Simulation summary

formula  symmetry  case  theory  theoretical direct band gap [eV]  observed
ordered Zr0.5Ti0.5O2  P21/m, no. 11  at 10 GPa  DFT (PBE)  2.986  Zr0.5Ti0.5O2 (alloy, Pbcn) at ambient pressure: band gap = 3.65 eV (diffuse reflectance at room temperature)
MgGeN2 (magnesium germanium nitride)  P3m1, no. 156  -  DFT-LDA  0.385  MgGeN2 (Pna21): band gap = 4.28 eV (film, optical transmittance)
KLiPdBr4  Pmmm  -  PBE0@PBE  3.005  -
NaLi2F3  Immm, no. 71  -  HSE06@PBE  9.774  -